Compound; Space group; Theory; Result; experimental value
MgGa2SiN4 (110) surface; Pmn2_1; r²SCAN+rVV10; ionization potential (IP) 5.20 eV; -
Gd3GaO6; Cmc21; Boltzmann equation in r²SCAN; "ratio of coherence conductivity κc to total lattice thermal conductivity κL at 300 K (BTE with the r2SCAN functional) 7.07 %; average phonon linewidth-to-frequency ratio at 300 K from the Boltzmann transport equation with r2SCAN 2.02 %"; -
orthorhombic CrVO4; Cmcm; r2SCAN meta-GGA; calculated Eg 2.00 eV; optical gap = 2.62 eV (from a Tauc plot for direct transitions, at room temperature, by optical absorption, on a pressed polycrystalline pellet)
YNi2Ga5; Immm; DFT (PBEsol); net magnetic moment μ 0.00 μB per atom; -
Ag2SnTe2Se; Cmc2_1; r²SCAN+rVV10; net magnetic moment μ 0.00 μB per atom; -
SrCaW2O8; I-4; at 0 K, r²SCAN; "largest clamped electro-optic coefficient 0.24 pm/V; maximum clamped n³r/ε (ε along the applied field) 0.15 pm/V; maximum clamped electro-optic figure of merit n³r 1.53 pm/V"; -
K3Hg11; Immm; r2SCAN meta-GGA; V/N 29.5 A^3/atom; volume = 27.21 Å³/atom (diffraction)
Rb4MgF6; R-3c; r²SCAN+rVV10; compression modulus 35 GPa; -
CaAu4Ge2; C2/m; r2SCAN meta-GGA; net magnetic moment μ 0.00 μB per atom; -
Cu2SeBr; I-42d; HSE06 hybrid DFT; calculated Eg 0.00 eV; -
Zn3MnS4; P3m1; r2SCAN meta-GGA; "maximum longitudinal piezoelectric coefficient d33 2.3 pC/N; highest longitudinal piezoelectric stress constant 0.17 C/m2; max. clamped-film piezoelectric constant e31,f 0.20 C/m2; hydrostatic charge constant (dh) 0.6 pC/N; minimum principal strain per unit electric field along the polar axis -1.5 pC/N; max. piezoelectric shear coefficient d_shear 4.97 pC/N"; -
CaMoN3; C2/m; r2SCAN meta-GGA; compression modulus 113 GPa; -